Calculated properties

MoSSe, atomically thin sheet
functional: r²SCAN
ionization energy: 5.82 eV

fluorite-type NiSi₂(111) surface, 18.7 Å thin film
functional: GGA-PBE
remark: doubtful: it includes the strain energy of another functional's geometry
E_surf: 1.01 J m⁻²

InSn(110) surface (space group P4/mmm, #123), 11.7 Å thin film
functional: r²SCAN
workfunction: 4.16 eV

Al6PAs3Sb2 (space group P1), Ge substituting for As (site 3 of 3), 1 in 6
functional: GGA-PBEsol
remark: doubtful: it includes the strain energy of another functional's geometry
substitution energy: 1.42 eV

Co₂NiSi₆(001) surface (space group Immm, #71), 5.6 Å thin film
functional: WC
remark: doubtful: it includes the strain energy of another functional's geometry
E_surf: 1.98 J m⁻²

Pd₂Ni₅ (space group C2/m, #12)
functional: DFT-LDA
magnetization M: 0.51 Bohr magnetons per atom

PbSnZnSe₃ (space group P3m1, #156)
functional: rev-vdW-DF2
a-axis lattice constant: 4.117 Å
c: 10.38 Å

ferroelectric LiNbO3 (space group R3c), (11-20) surface, 7.8 Å film
functional: SevenNet-0 (machine-learned potential)
E_surf: 0.95 J m⁻²

SnGeSeTe (space group R3m)
functional: SevenNet-l3i5 (machine-learned potential)
Voigt–Reuss–Hill shear modulus: 14.57 GPa
Young's modulus (Voigt–Reuss–Hill average): 38.19 GPa
elastic stiffness c11: 67.98 GPa
elastic stiffness c12: 23.97 GPa
elastic stiffness c13: 25.20 GPa
elastic stiffness c33: 34.45 GPa

Sc3Al2InN6 (space group Cm)
functional: SevenNet-0 (machine-learned potential)
Voigt–Reuss–Hill shear modulus: 110.5 GPa
Young's modulus (Voigt–Reuss–Hill average): 283.3 GPa
maximum phonon frequency at Γ (simulation cell): 709.5 cm⁻¹
enthalpy of mixing ΔH_mix from the Cm end members ScInN₂ and ScAlN₂: 4.995 meV per atom
Poisson's ratio (Voigt–Reuss–Hill average): 0.282
polycrystalline longitudinal sound velocity: 8.542 km/s

LiAgS (space group P4₂/mmc, #131)
functional: PBEsol+D3
maximum phonon frequency at Γ (simulation cell): 395.2 cm⁻¹

GeSi₇ (space group Cmm2, #35)
functional: HSE06@PBE
calculated band gap: 0.68 eV

TiSi (space group Cmmm), (100) surface, 9.0 Å film
functional: GGA-PBEsol
E_surf: 1.80 J m⁻²

GeBiSbS₄ (space group R3m, #160)
functional: rVV10
a-axis lattice constant: 3.972 Å
c: 38.16 Å

CsLuS2 (space group P63/mmc), neutral Lu vacancy, 32-atom cell
functional: GGA-PBEsol
remark: doubtful
total magnetization of the cell: 1.265 Bohr magnetons
highest spin magnetic moment among all atomic sites: 0.117 Bohr magnetons

FeMoAs2 (space group Pmn21), W substituting for Mo, 25% W
functional: GGA-PBE
a-axis lattice constant: 3.349 Å
b-axis lattice constant: 5.821 Å
c: 6.341 Å
⟨d_NN⟩ (dopant site, 6-fold coordination): 2.559 Å
atomic volume change ΔΩ/Ω_0: 0.200 %

ZrN (space group P6₃/mmc, #194), P substitutional on N (PN), 12.5% P doping
functional: r²SCAN
a-axis lattice constant: 3.256 Å
c: 5.602 Å
⟨d_NN⟩ (dopant site, 6-fold coordination): 2.469 Å
atomic volume change ΔΩ/Ω_0: 6.686 %

LiTa₂S₄, neutral Ta-site vacancy (VTa) in a sheet, 28-atom supercell
functional: RPBE
DOS near E_F (about ±0.4 eV): 0.334 states/eV per atom

TiCoSi (space group Pnma, #62)
functional: GGA-PBE
a-axis lattice constant: 6.118 Å
b-axis lattice constant: 3.708 Å
c: 6.888 Å
density: 5.733 g/cm3
average distance from each atom to its closest neighbor: 2.393 Å
shortest interatomic distance d_min: 2.283 Å
experiment: a = 6.1 Å (powder, Guinier X-ray diffraction, on the paper's own axes)

W₂S₃Te (space group P3m1, #156), neutral S antisite on the W site (SW) (next to 3 S and 3 Te), 24-atom host supercell, chemical potentials taken from the elemental phases
functional: r2SCAN+rVV10
remark: doubtful: it includes the strain energy of another functional's geometry
defect formation enthalpy ΔH_f: 4.44 eV

WSSe (space group P-3m1), sheet, 2 layers
functional: DFT-LDA
electron affinity (EA): 3.39 eV

YSc₂N₃(110) surface (space group I4/mmm, #139), 9.3 Å thin film
functional: RPBE
remark: doubtful: it includes the strain energy of another functional's geometry
E_surf: 0.83 J m⁻²

C14 ZrMn₂
functional: GGA-PBEsol
a-axis lattice constant: 4.859 Å
c: 8.094 Å
density: 8.072 g/cm3
average distance from each atom to its closest neighbor: 2.556 Å
avg. distance from Zr to its 16 NNs: 2.897 Å
experiment: a = 5.04, c = 8.24 Å (C14)

CoAl₆(100) surface (space group C2/m, #12), 12.9 Å thin film
functional: GGA-PBE
workfunction: 4.13 eV